{"formula": "ZrNiCl6", "sg": "#148", "xc": "r²SCAN+U", "largest atom-resolved magnetic moment [μB]": 1.70, "saturation magnetisation μ_0M_s [T]": 0.00, "E(lowest non-FM order) − E(FM) [meV per magnetic atom]": -2.7}
{"formula": "TcReCl8", "sg": "#7", "xc": "r²SCAN+rVV10", "magnetization M [μB per atom]": 0.00}
{"formula": "GdHBr", "sg": "#166", "xc": "r²SCAN+rVV10", "largest atom-resolved magnetic moment [μB]": 6.90, "saturation magnetisation μ_0M_s [T]": 0.00, "abs(P(E_F)) [%]": 0.0, "E(lowest non-FM order) − E(FM) [meV per magnetic atom]": -29}
{"formula": "SrAl2O4 (strontium aluminate)", "sg": "#62", "xc": "r2SCAN", "magnetization M [μB per atom]": 0.00}
{"formula": "AlTm3S6", "sg": "#146", "xc": "r2SCAN", "remark": "4f moments left out", "magnetization M [μB per atom]": 0.00}
{"formula": "TaPO2N2", "sg": "#109", "xc": "a learned potential, quasi-harmonic to first order, on a structure that the potential relaxed and DFT didn't", "axial thermal expansivity (1/c)(dc/dT) at room temperature from an ML potential [×10⁻⁶ K⁻¹]": 3.0}
{"formula": "Hg4Ag2Gd", "sg": "#139", "xc": "r2SCAN", "D_calc [g/cm3]": 12.90, "formation energy with respect to competing phases [meV per atom]": 53, "atomisation energy per atom [eV/atom]": 1.84, "total density of states (TDOS) at E_F [per eV per atom]": 0.34}
{"formula": "SrBaPI", "sg": "#166", "xc": "r2SCAN", "volume per atom [Å³/atom]": 37.7}
{"formula": "Sn2Ti3", "sg": "#166", "xc": "r2SCAN", "heat of formation [eV/atom]": -0.27}
{"formula": "RhCuRb2Br6", "sg": "#225", "xc": "HSEsol", "calculated band gap E_g [eV]": 1.10}
{"formula": "RaAu2SnTe4", "sg": "I222", "xc": "HSE06", "calculated band gap E_g [eV]": 0.57}
{"formula": "Cu2PrGe2", "sg": "#139", "xc": "PBE", "remark": "4f moments left out", "magnetization M [μB per atom]": 0.00}
{"formula": "hexagonal perovskite Nb4Ba5O15", "xc": "HSE06", "heat of formation [eV/atom]": -3.02}
{"formula": "Ni3O4", "sg": "#12", "xc": "r²SCAN+U", "largest atom-resolved magnetic moment [μB]": 1.68, "saturation magnetisation μ_0M_s [T]": 0.00, "abs(P(E_F)) [%]": 100, "E(lowest non-FM order) − E(FM) [meV per magnetic atom]": -48}
{"formula": "BiMnO3 (bismuth manganite)", "sg": "#14", "measured": "BiMnO3 (monoclinic perovskite, C2): ordered moment 3.2 μB (for Mn, 20 K, neutron powder diffraction); BiMnO3 (perovskite): saturation moment per atom 0.72 μB", "xc": "r²SCAN+U", "largest atom-resolved magnetic moment [μB]": 3.98, "saturation magnetisation μ_0M_s [T]": 0.76, "E(lowest non-FM order) − E(FM) [meV per magnetic atom]": 17}
{"formula": "Fe4YB4", "sg": "#86", "xc": "PBE", "heat of formation [eV/atom]": -0.49}
{"formula": "Co2LaAsN", "sg": "#63", "xc": "r2SCAN", "maximum spin polarization of the current over all directions [%]": 4, "max. AM spin splitting [eV]": 0.37, "average altermagnetic spin splitting [eV]": 0.046, "energy of the lowest non-altermagnetic order relative to the lowest altermagnetic order [meV per magnetic atom]": 20.1}
{"formula": "Li6OF4", "sg": "#166", "xc": "DD-r²SCANH", "smallest vertical gap relative to the band gap E_g, both from DD-r2SCANH [eV]": 0.00}
{"formula": "VMgCaN3", "sg": "#9", "xc": "a learned potential, on a structure that the potential relaxed and DFT didn't", "volume of the MLFF-optimized structure without DFT optimization [Å³/atom]": 13.47, "E_f (MLIP energy and geometry, not DFT-relaxed) [eV/atom]": -1.062, "machine-learned force field energy above the hull of competing phases (MLFF-optimised geometry, not optimised by DFT) [meV per atom]": 30}
{"formula": "rock-salt cesium fluoride", "measured": "formation enthalpy -553.4 kJ/mol (298.15 K, evaluated thermochemical data)", "xc": "PBE0", "heat of formation [eV/atom]": -2.72}
{"formula": "Rb2Pb2Se3", "sg": "C2/c", "xc": "r²SCAN+rVV10", "D_calc [g/cm3]": 5.29, "formation energy with respect to competing phases [meV per atom]": 31, "atomisation energy per atom [eV/atom]": 3.20}
{"formula": "B7O9F3", "sg": "#146", "xc": "PBE", "D_calc [g/cm3]": 0.87, "atomisation energy per atom [eV/atom]": 6.43}
{"formula": "V3Li5O8", "sg": "#19", "xc": "r²SCAN+U", "volume per atom [Å³/atom]": 8.6}
{"formula": "cryolithionite (Al2Li3Na3F12)", "xc": "HSE06", "calculated band gap E_g [eV]": 9.83}
{"formula": "MnMgGe2O6", "sg": "#15", "xc": "r²SCAN+U", "heat of formation [eV/atom]": -2.21}
{"formula": "FeCaNaN2", "sg": "#19", "xc": "r2SCAN", "magnetization M [μB per atom]": 0.00}
{"formula": "Zn4Ni3Sc12", "sg": "#146", "xc": "PBE", "heat of formation [eV/atom]": -0.27}
{"formula": "M-type LuTaO4", "sg": "C2/c", "xc": "GW (G0W0 from r²SCAN)", "calculated band gap E_g [eV]": 6.35}
{"formula": "Zn2GaPN4", "sg": "I-4", "xc": "r2SCAN", "volume per atom [Å³/atom]": 10.6}
{"formula": "Pb2EuCaLi4", "sg": "#166", "xc": "r²SCAN+rVV10", "bulk modulus [GPa]": 34}
{"formula": "KMnF4 (potassium tetrafluoromanganate(III))", "sg": "#148", "xc": "r²SCAN+U", "heat of formation [eV/atom]": -2.93}
{"formula": "GeF4 (germanium tetrafluoride)", "sg": "#217", "xc": "r²SCAN+rVV10", "magnetization M [μB per atom]": 0.00}